IrCoNiCu [Pmm2]
functional: PBE
heat of formation: 0.1 eV per atom

trigonal HfSeTe [P3m1]
functional: PET-OMat-S (machine-learned potential)
remark: doubtful: it includes the strain energy of another functional's geometry
heat of formation: -1.1 eV per atom

orthorhombic AlBiInSb [Pmm2]
functional: LDA
remark: doubtful: it includes the strain energy of another functional's geometry
formation energy referenced to the P4mm phases of In2SbBi and Al2SbBi: 37.83 meV per atom

trigonal SSeSi [P3m1], sheet, 1L
functional: optB86b-vdW
cleaving energy: 0.4 J/m^2

hexagonal Co2In9K [P6/mmm], Ni_Co, 1-in-4 replacement
functional: vdW-DF
remark: doubtful: it includes the strain energy of another functional's geometry
ΔE_sub: -0.3 eV

tetragonal CGeSi2 [P-4m2], neutral V_C, (001) biaxial strain ε = -1% (indexed on the ordered crystal's axes), 32 atoms per cell
functional: r²SCAN+rVV10
near-Fermi-level density of states (DOS, window half-width ≈ 0.4 eV): 0.269 states/eV per atom

karrooite (MgTi2O5) [Cmcm], (001) surface, 15.0 Å film
functional: PBEsol+U
electron affinity: 3.1 eV

tetragonal GaInTe5(100) [I-4], film thickness 7.9 Å
functional: PBEsol
electron affinity: 4.1 eV

half-Heusler PtSbSc
functional: r2SCAN
unit-cell edge length a: 6.356 Å
lab value: a = 6.312 Å (powder)

monoclinic NbO8TaY2 [C2], N_O (site 1 of 4), 1-in-16 replacement
functional: r2SCAN
unit-cell edge length a: 7.020 Å
cell length b: 11.00 Å
lattice parameter c: 5.053 Å
d_avg (doped site to nearest atom): 1.977 Å
volume change per atom: 0.679 %

tetragonal HfZrO4 (HZO) [I-4m2], (100) surface plane, film thickness 8.0 Å
functional: PBEsol
calculated energy band gap: 3.9 eV

cubic Co (cobalt) [Fm-3m], (110) surface plane, film thickness 11.0 Å
functional: PBEsol
vacuum work function: 4.5 eV
lab value: Co (fcc, Fm-3m): work function 5 eV

monoclinic MoPt3SSe4Te3 [Pm]
functional: rev-vdW-DF2
average volume per atom: 22 Å³/atom

monoclinic MoSe4W [Cm], sheet, 1L
functional: rev-vdW-DF2
electron affinity: 3.9 eV

hexagonal Ge3O9Sb2 [P63/m]
functional: LDA
average volume per atom: 14 Å³/atom
lab value: volume 14.83 Å³/atom (diffraction)

wurtzite tin carbide
functional: r2SCAN
calculated largest energy gap near the Fermi level: 1.265 eV
calculated energy separation between the highest filled and lowest empty states: 1.265 eV